Simulation summary

zirconium ruthenium carbide (ZrRu3C) (space group Pm-3m) (at 6 gigapascals) was studied in PET-OMat-S (machine-learned potential), where its lowest zone-center optical phonon frequency (negative if imaginary) equals 163.7 cm^-1.

Within GFN1-xTB (tight binding), ordered AlP0.4As0.6 (space group R3m) (remark: without LO-TO splitting) is found to have a highest Γ-point phonon frequency of 428 cm^-1.

Ge2Sc2O5 (space group P-3m1) was studied in rev-vdW-DF2, where its ρ_calc equals 4.442 g/cm^3, its average nearest-neighbor distance ⟨d_NN⟩ equals 2.202 Å, its length of lattice vector a equals 3.256 Å, its lattice parameter c equals 12.83 Å and its mean distance between the scandium site and the 3 closest atoms equals 2.014 Å.

ordered Ga0.75Al0.25N (space group Cm) was studied in RPBE+D3 (remark: doubtful: it includes the strain energy of another functional's geometry), where its heat of formation equals -0.58 eV atom⁻¹.

Within GGA-PBEsol, In2AlP2Sb (space group Imm2) (remark: without LO-TO splitting) is found to have a highest Γ-point phonon frequency of 367 cm^-1.

Within HSEsol, sodium lanthanum titanium oxide (NaLaTi2O6) (space group Amm2) (cell parameters taken from NaLaHf2O6) is found to have a calculated E_gap of 3.79 eV.

Within CHGNet 0.3.0 (machine-learned potential), Cr2O3 (space group R-3c) (+2.25% uniaxial strain along [11-20]) is found to have an E_strain of 2.551 meV per atom and a σ_uniaxial (tensile > 0) of 3.503 GPa.

ruthenium iridium oxide (Ru3IrO8) (space group C2/m) ((001) in-plane biaxial strain of -0.75%) was studied in r²SCAN, where its longest Ru bond length in the first coordination shell equals 1.989 Å and its out-of-plane strain normal to (001) equals 1.107 %.

Within PBE+D3, ordered AlAs0.5P0.5 (space group P3m1) (remark: without LO-TO splitting) is found to have a highest Γ-point phonon frequency of 416 cm^-1.

lithium tungsten oxide (Li2WO3) (space group C2/c) was studied in GGA-PBE, where its average volume per atom equals 8.8 Å^3/atom.

Within HSE06@PBE, NaYF4 (space group R-3m) (on the lattice of NaInF4) is found to have a calculated E_g^dir of 9.539 eV.

InGaPAs (space group R3m) was studied in PET-OMAD-S (machine-learned potential), where its heat of formation equals -0.26 eV atom⁻¹.

Within PET-OMat-S (machine-learned potential), CoRuNi2 intermetallic (space group C2/m) is found to have a bulk elastic modulus of 200 GPa.

fluorite SiO2 was studied in GGA-PBE, where its lowest zone-center optical phonon frequency (negative if imaginary) equals 254.1 cm^-1 and its average high-frequency dielectric constant equals 4.463. In the lab, SiO2 (amorphous) shows an electronic permittivity of 2.25.

ordered Mg0.5Zn0.5Se (space group R-3m) ([0001] axis strained uniaxially by +1%) was studied in HSE06@PBE, where its calculated E_gap equals 1.06 eV.

Within PBEsol+D3, ordered In0.5Ga0.5N (space group P3m1) is found to have an average volume per atom of 13.4 Å^3/atom.

Within GGA-PBE, tantalum oxide (Ta2O5) (space group Pmmn) ((100) in-plane biaxial strain of -1%) (remark: doubtful: the cell's symmetry or starting geometry may have kept it from a lower structure) is found to have an average electron effective mass of 0.42 m_e.

Within MACE-MPA-0 (machine-learned potential), Pb2ZrRuO6 (space group Fm-3m) (at 8 GPa) is found to have an average volume per atom of 13.1 Å^3/atom.

NaCl-type BaSe was studied in r2SCAN+D3(BJ), where its average volume per atom equals 36.4 Å^3/atom. Measurements on it find a volume of 35.94 Å³/atom (diffraction).

Cd2SbI (space group P4/mmm) was studied in PET-MAD-S 1.6 (machine-learned potential) (remark: without LO-TO splitting), where its highest Γ-point phonon frequency equals 133 cm^-1.

Within PBE+D3(BJ), AlB3N4 (space group Pmm2) (at 1 gigapascals) is found to have a length of lattice vector a of 2.635 Å, a lattice parameter b of 6.452 Å, a lattice parameter c of 4.700 Å, a ρ_calc of 2.399 g/cm^3, an average nearest-neighbor distance ⟨d_NN⟩ of 1.498 Å and a shortest B–neighbor distance in the first coordination shell of 1.365 Å.

ordered CdSe0.25Te0.75 (space group P-4m2) was studied in GGA-PBE, where its average volume per atom equals 35.1 Å^3/atom.

Within PET-MAD-S 1.6 (machine-learned potential), MgAgCu intermetallic (space group Imma) is found to have an average volume per atom of 16.5 Å^3/atom.

titanium platinum selenide (TiPtSe4) (space group P-3m1) was studied in PET-MAD-S 1.6 (machine-learned potential) (remark: doubtful: it includes the strain energy of another functional's geometry), where its heat of formation equals -0.86 eV atom⁻¹.